DFT results

DFT-HSE06 predicts that trigonal ZnO (P3m1) has a V/N of 11.9 Å³/atom. Experimentally, ZnO (P63mc) has a volume of 11.90 Å³/atom (298 K, diffraction).